PBE run on MgZnO2 in No. 8, Li replacing Mg (Li(Mg)), -2% equibiaxial strain parallel to (10-10), Li doping level 25% finished: theoretical largest energy gap near the Fermi level = 2.080 eV, theoretical HOMO-LUMO gap = 0.000 eV; vs lab value: MgZnO2 (alloy, P63mc): band gap = 4.5 eV (film)